Calculated properties

[MACE-MPA-0 (machine-learned potential)] tetragonal TiIr2In [P4/mmm], (110) facet, 10.5 Å thick layer: surface energy = 1.51 J/m²
[HSE03+SOC] tetragonal W2CoPt [I4/mmm], (100) facet, 9.4 Å thick layer: DOS near EF (about ±0.2 eV) = 0.624 states/eV per atom
[BEEF-vdW] trigonal Ta2WMoCo8 [P3m1], niobium atom occupying a tantalum lattice site (next to 12 Co, 3 Ta and 1 W), substituted fraction x = 1/6 (remark: doubtful: it includes the strain energy of another functional's geometry): substitution energy = 0.18 eV
[vdW-DF-cx] rhombohedral Ti3VTe8 [R-3m], two-dimensional (2D) nanosheet, 2 layers thick: work function = 4.91 eV
[DFT (r2SCAN)] rhombohedral NiCuF6 [R-3], (11-20) facet, 7.3 Å thick layer (remark: doubtful): surface energy = 0.76 J/m²
[DFT (r2SCAN)] monoclinic Rb2MgIBr3 [C2/m]: mean atomic volume = 37.6 A^3/atom
[DFT (r2SCAN)] tetragonal Ta4In [I4/m]: mean atomic volume = 18.8 A^3/atom
[hybrid DFT (HSE06)] scheelite-type LuVO4 [I41/a]: computed maximum gap around the Fermi energy = 4.153 eV, computed energy gap between occupied and unoccupied states = 4.153 eV; vs observed: LuVO4 (I41/amd): band gap 3.76 eV (optical absorption)
[rigid-ion Morse (force field)] ZnTiO3 [Cmc21], (010) surface, 6.8 Å film: surface energy = 1.36 J/m²
[MACE-MPA-0 (machine-learned potential)] monoclinic GeSi2O6 [C2/c], (001) facet, 9.0 Å thick layer: surface energy = 1.67 J/m²
[PET-OMat-S (machine-learned potential)] cubic MnRhTe [F-43m]: polycrystalline P-wave velocity = 4.306 km/s, polycrystalline shear wave velocity = 2.010 km/s, Debye characteristic temperature from elastic data = 250.0 K
[DFT (r2SCAN)] hexagonal Rh6In3B2Sn2 [P-62m], neutral rhodium monovacancy, 26 atoms/cell: DOS near EF (about ±0.4 eV) = 0.345 states/eV per atom
[DFT-PBEsol] hexagonal CaCu2Ge [P63/mmc]: DOS near EF (about ±0.2 eV) = 0.385 states/eV per atom, GH = 36.89 GPa, aggregate Young's modulus Y (VRH) = 93.24 GPa, c11 = 171.9 GPa, c12 = 65.64 GPa, c13 = 19.54 GPa
[DFT (r2SCAN)] SrSnHf2O6 [R3], neutral O vacancy (next to 2 Hf), 30-atom cell: computed maximum gap around the Fermi energy = 1.303 eV, computed energy gap between occupied and unoccupied states = 1.303 eV
[DFT-PBEsol] tetragonal FrCuF3 [I4/mcm], gallium atom occupying a copper lattice site, substituted fraction x = 1/6: substitution energy = -3.48 eV
[DFT-PBEsol] monoclinic La2AgGa10 [C2/m], zinc atom occupying a gallium lattice site (site 1 of 4), substituted fraction x = 1/40: DOS near EF (about ±0.4 eV) = 0.297 states/eV per atom
[r2SCAN+D3(BJ)] monoclinic SnPt2STe3Se2 [Cm]: average distance between Se and its 3 nearest neighbours = 2.610 Å, average distance between Te and its 3 nearest neighbours = 2.767 Å
[DFT-PBEsol] orthorhombic CrMnSb2O8 [Cmmm] (remark: not the ground state): lowest q = 0 optical phonon frequency ν_opt (minus sign if imaginary) = 127.3 cm^-1
[optPBE-vdW] cubic LaYPdCu [F-43m]: DOS near EF (about ±0.2 eV) = 0.829 states/eV per atom
[PET-OMat-S (machine-learned potential)] Mo4SSeTe6 [Cm], neutral Te-on-Mo antisite (site 3 of 4), 24-atom cell, from the pure elements (remark: doubtful: it includes the strain energy of another functional's geometry): formation energy = 3.51 eV
[hybrid DFT (HSE06)] tetragonal Hf3Sb [I-4], (110) facet, 15.7 Å thick layer: DOS near EF (about ±0.2 eV) = 0.558 states/eV per atom
[PET-MAD-S 1.6 (machine-learned potential)] tetragonal Ag2HgI4 [I-42m], (101) facet, 17.0 Å thick layer: surface energy = 0.11 J/m²
[HISS] tetragonal MnPdNiGa [I-4m2], (100) facet, 3.8 Å thick layer (remark: doubtful): spin polarisation in the vicinity of the Fermi level = 13.74 %
[hybrid DFT (HSE06)] tetragonal LaIr2GeSi [I4mm], (100) facet, 4.1 Å thick layer: computed band gap = 0.00 eV